{"formula": "PtNiGeSi (100)", "sg": "No. 31", "case": "3.5 Å thick layer", "xc": "GGA-PBEsol", "mean distance to the nearest neighbour [Å]": 2.357, "distance between the film's outermost nuclei [Å]": 2.914, "shortest distance between two atoms [Å]": 2.316}
{"formula": "B1 cerium monotelluride", "xc": "GGA-PBE", "remark": "doubtful: it includes the strain energy of another functional's geometry", "formation energy [eV/atom]": -1.37, "experiment": "formation enthalpy = -72 kcal/mol (298 K)"}
{"formula": "Heusler FeCo₂Ge (110)", "sg": "No. 225", "case": "4.0 Å thick layer", "xc": "GGA-PBEsol", "surface energy [J/m2]": 1.97}
{"formula": "Sc₅InY₂N₈", "sg": "No. 6", "xc": "optB88-vdW", "hole mass (harmonic mean over directions) [m_e]": 0.446}
{"formula": "SrAgSF (100)", "sg": "No. 129", "case": "4.0 Å thick layer", "xc": "r²SCAN", "surface energy [J/m2]": 0.69}
{"formula": "TiVO₄", "sg": "No. 26", "xc": "HSE06", "largest spin moment on one atom [μB]": 1.036}
{"formula": "WSiC2", "sg": "P63mc", "case": "Cr substituting for W, 1 in 8", "xc": "SevenNet-0 (machine-learned potential)", "substitution energy [eV]": -0.52}
{"formula": "Ti₄CN (100)", "sg": "No. 65", "case": "3.5 Å thick layer", "xc": "GGA-PBEsol", "work function [eV]": 3.26}
{"formula": "RhGe", "case": "(100) film, about 9 Å thick, with Sb for the outermost Ge", "xc": "r²SCAN", "density of states within about 0.2 eV of the Fermi level [states/eV per atom]": 0.667}
{"formula": "beta-LiPb (110)", "sg": "No. 221", "case": "9.9 Å thick layer", "xc": "GGA-PBEsol", "work function [eV]": 3.74}
{"formula": "FeNiB₂ (010)", "sg": "No. 11", "case": "4.5 Å thick layer", "xc": "GGA-PBEsol", "remark": "doubtful", "work function [eV]": 5.31}
{"formula": "cadmium hafnate", "sg": "No. 8", "xc": "GGA-PBEsol", "lattice constant a [Å]": 13.48, "lattice constant b [Å]": 3.261, "lattice constant c [Å]": 5.587, "density [g/cm³]": 9.169, "mean distance to the nearest neighbour [Å]": 2.098, "β of the conventional cell [°]": 90.68}
{"formula": "TiTaSi₄", "sg": "No. 12", "xc": "r²SCAN", "shortest distance between two atoms [Å]": 2.359}
{"formula": "CsTlAgTiF₆", "sg": "No. 216", "xc": "GGA-PBE", "mean distance to the nearest neighbour [Å]": 2.276}
{"formula": "ZrCuSi₂", "sg": "No. 129", "case": "hafnium atom occupying a zirconium lattice site, 25% Hf doping", "xc": "AM05", "density of states within about 0.4 eV of the Fermi level [states/eV per atom]": 0.363}
{"formula": "ZnAg₃ (0001)", "sg": "No. 194", "case": "4.6 Å thick layer", "xc": "r²SCAN", "mean distance to the nearest neighbour [Å]": 2.789, "distance between the film's outermost nuclei [Å]": 2.379, "shortest distance between two atoms [Å]": 2.789}
{"formula": "PbSnTe₂", "sg": "No. 166", "xc": "LDA", "volume [Å³/atom]": 31.5}
{"formula": "rhombohedral KNbO3", "sg": "R3m", "xc": "GGA-PBE", "lattice constant a [Å]": 5.734, "lattice constant c [Å]": 7.059}
{"formula": "ordered MoS₁.₅Se₀.₅", "sg": "No. 6", "xc": "LDA", "hole mass (harmonic mean over directions) [m_e]": 0.700}
{"formula": "orthorhombic germanium selenide", "case": "ultrathin sheet, number of layers: 3", "xc": "LDA", "ionization energy [eV]": 4.47, "experiment": "GeSe (orthorhombic layered, Pnma): ionisation energy = 5.48 eV (XPS)"}
{"formula": "ZrSSe", "case": "ultrathin sheet", "xc": "r²SCAN", "lattice constant a [Å]": 3.752, "lattice constant b [Å]": 6.490, "height between the outermost atoms [Å]": 3.205}
{"formula": "CoNiSi₄ (11-20)", "sg": "No. 166", "case": "7.5 Å thick layer", "xc": "LDA", "work function [eV]": 5.21}
{"formula": "KLaHf₂O₆ (100)", "sg": "No. 121", "case": "11.4 Å thick layer", "xc": "GGA-PBE", "electron affinity [eV]": 1.85}
{"formula": "K₄ZnCSe (11-20)", "sg": "No. 160", "case": "5.5 Å thick layer", "xc": "GGA-PBEsol", "remark": "doubtful: it includes the strain energy of another functional's geometry", "surface energy [J/m2]": 0.28}
{"formula": "Fe₂Sc₃InS₈", "sg": "No. 166", "xc": "GGA-PBE", "formation energy [eV/atom]": -1.18}
{"formula": "Cu₂Ag₄GaSn", "sg": "No. 38", "xc": "r2SCAN+rVV10", "density of states within about 0.4 eV of the Fermi level [states/eV per atom]": 0.286}
{"formula": "Ni₂CuIn", "sg": "No. 187", "xc": "PET-OMat-S (machine-learned potential)", "volume [Å³/atom]": 15.5}
{"formula": "lanthanum scandate", "sg": "No. 12", "xc": "MS2", "computed band gap [eV]": 3.27, "experiment": "LaScO3 (Pnma): band gap = 6.0 eV (onset of optical conductivity)"}
{"formula": "Sc3AlInN5", "sg": "Cm", "xc": "GGA-PBEsol", "mean electron effective mass [m_e]": 0.50}
{"formula": "CdHg₂ZnS₂Se₂", "sg": "No. 25", "xc": "TPSS", "remark": "doubtful: it includes the strain energy of another functional's geometry", "energy of mixing from Cd3ZnS2Se2 and Hg3ZnS2Se2 in the Pmm2 structure [meV/atom]": 1.324}
{"formula": "zirconium diarsenide (001)", "sg": "No. 62", "case": "18.0 Å thick layer", "xc": "PET-OMat-S (machine-learned potential)", "surface energy [J/m2]": 1.18}
{"formula": "BiSbSTe2", "sg": "R3m", "xc": "PBEsol+D3", "hole mass (harmonic mean over directions) [m_e]": 0.179}